Calculated properties

Calculations on Sr2ScAuS6 (strontium scandium gold sulfide) (space group Fm-3m) with PET-OMat-S (machine-learned potential) yield an average volume per atom of 23.5 Å³/atom.

With LDA, we obtain for rock-salt GaN (space group Fm-3m) (+1.5% biaxial strain in the (110) plane) an average volume per atom of 9.4 Å³/atom. In the lab, unstrained GaN (P63mc) shows a volume of 11.52 Å³/atom (diffraction).

Calculations on BaSrIn4O8 (barium strontium indium oxide) (space group P1) with MACE-MPA-0 (machine-learned potential) yield a polycrystalline shear modulus in the Voigt-Reuss-Hill approximation of 28.42 GPa, an aggregate Young's modulus Y (VRH) of 75.77 GPa, a Voigt-Reuss-Hill Poisson ratio ν_VRH of 0.333, an isotropic aggregate VP of 4.429 km s⁻¹, a transverse sound velocity vt of the polycrystalline aggregate of 2.215 km s⁻¹ and a ΘD (elastic) of 289.8 K.

Calculations on Hf3TaCu4 intermetallic (space group P4/mmm) with MACE-MPA-0 (machine-learned potential) yield an enthalpy of formation of -0.01 eV/atom.

With PET-OMat-S (machine-learned potential), we obtain for MnPt6Ni intermetallic (space group P4/mmm) a polycrystalline shear modulus in the Voigt-Reuss-Hill approximation of 70.11 GPa, an aggregate Young's modulus Y (VRH) of 187.7 GPa, a c11 of 259.1 GPa, a c12 of 168.2 GPa, a c13 of 159.9 GPa and a c33 of 253.5 GPa.

With r2SCAN+D3(BJ), we obtain for C52H46O4 (space group P-1) (under an applied pressure of 4 GPa) (remark: doubtful: the cell isn't fully relaxed; without LO-TO splitting) a highest optical phonon frequency at Γ of 3296 cm⁻¹.

With r²SCAN, we obtain for Hg2Mn2SeTe3 (space group P3m1) a net magnetic moment μ of 1.25 μ_B/atom.

Calculations on NpPd2Si2 (neptunium palladium silicide) (space group I4/mmm) ((110) in-plane biaxial strain of +3.6%) with HSE (remark: not the ground state; doubtful: the result may have an error that comes from the set-up or the analysis) yield a largest single-site spin moment (m_max) of 3.769 Bohr magnetons.